DFT results

With HSE03, we obtain for K1 Na1 Nb2 O6 in R3m, #160 ([0001], [1-100] shear strain component = +3.6%) a calculated Eg (direct) of 3.309 eV. With HSE06@PBE, we obtain for Cd3 S4 Zn1 in Cm, #8 (uniaxial strain ε = -1.2% along [100]) a calculated Eg (direct) of 2.252 eV. With MS2, we obtain for RbAgBrI in R3m a calculated Eg (direct) of 2.560 eV. With r2SCAN meta-GGA, we obtain for ScTaO4 in Pc (-2% biaxial strain in the (010) plane) a calculated Eg (direct) of 3.771 eV. Calculations on TlSe-type InTlTe2 with PBE0 yield a calculated Eg (direct) of 1.443 eV. Calculations on BN in P63/mmc (+2% biaxial strain in the (0001) plane, other dimensions held) with PBE0@PBE yield a calculated Eg (direct) of 5.454 eV. In the lab, BN (hexagonal (layered), P63/mmc) shows a smallest direct gap of 6.42 eV (film, 300 K, photocurrent excitation spectroscopy). With HSE06 hybrid DFT, we obtain for Ca2 O6 Ti1 Zr1 in P4/mmm, #123 (lattice parameters set to Pb2ZrTiO6 values) a calculated Eg (direct) of 3.909 eV. With GW (G₀W₀@PBE), we obtain for Ge1 Si1 in Imm2, #44 a calculated Eg (direct) of 0.982 eV. Calculations on La1 Na2 O4 Y1 in C2/m, #12 (-3% strain along the [100] axis, no transverse cell relaxation) with DFT (PBEsol) yield a calculated Eg (direct) of 4.124 eV. With PW91, we obtain for RbKMg2F6 in Fm-3m a calculated Eg (direct) of 7.404 eV. With GW (G₀W₀@PBE), we obtain for Na1 Nb1 O3 in R3m, #160 a calculated Eg (direct) of 4.653 eV. Experimentally, Na1 Nb1 O3 (Pbcm) has a smallest direct gap of 4.45 eV (295 K, spectroscopic ellipsometry). With optB86b-vdW, we obtain for InB7N8 in Cmm2 (at 2 GPa) a calculated Eg (direct) of 2.641 eV. Calculations on Al1 As2 Ga1 in P3m1, #156 with GW (G₀W₀@PBE) yield a calculated Eg (direct) of 1.550 eV. Calculations on melilite-type Ba2CdGe2O7 with PBE0@PBE yield a calculated Eg (direct) of 5.493 eV. With HSE06@PBE, we obtain for Al2 As1 P1 in Cm, #8 a calculated Eg (direct) of 2.517 eV. With r2SCAN meta-GGA, we obtain for Pb1 S1 in Fm-3m, #225 (lattice parameters set to BaS values) a calculated Eg (direct) of 1.228 eV. In the lab, unstrained Pb1 S1 (rocksalt, Fm-3m) shows a smallest direct gap of 0.41 eV (300 K). Calculations on HgZnAsI in P3m1 with r²SCAN+D3(BJ) (remark: doubtful: the gap is so narrow that the bands may be crossed or inverted) yield a calculated Eg (direct) of 0.129 eV. Calculations on Al2 Ga1 In1 N4 in P-42m, #111 (at 7.5 GPa) with GW (G₀W₀@PBEsol) yield a calculated Eg (direct) of 3.020 eV. Calculations on Nb1 O4 Y1 in P21, #4 with DFT (PBEsol) yield a calculated Eg (direct) of 2.874 eV. As measured, Nb1 O4 Y1 (monoclinic fergusonite, C2/c) has a band gap of 4.55 eV (powder, UV-vis diffuse reflectance). With revTPSS, we obtain for Lu2 O9 Si3 in P63/mcm, #193 a calculated Eg (direct) of 4.740 eV. Calculations on Cs2SiF6 in Fm-3m (on the lattice of Tl2SiF6) with PBE0@PBE yield a calculated Eg (direct) of 11.05 eV. With HSE06@PBE, we obtain for Ga2 In1 N4 Y1 in P2/m, #10 (remark: doubtful: the step to a band edge, which was taken from another method's bands, may not hold here) a calculated Eg (direct) of 1.272 eV. With GLLB-SC, we obtain for Mo4 S6 Se1 Te1 in Pm, #6 (at 8 GPa) a calculated Eg (direct) of 1.104 eV. Calculations on an isolated sheet of Cd1 Ge1 I4 with PW91 yield a calculated Eg (direct) of 2.421 eV.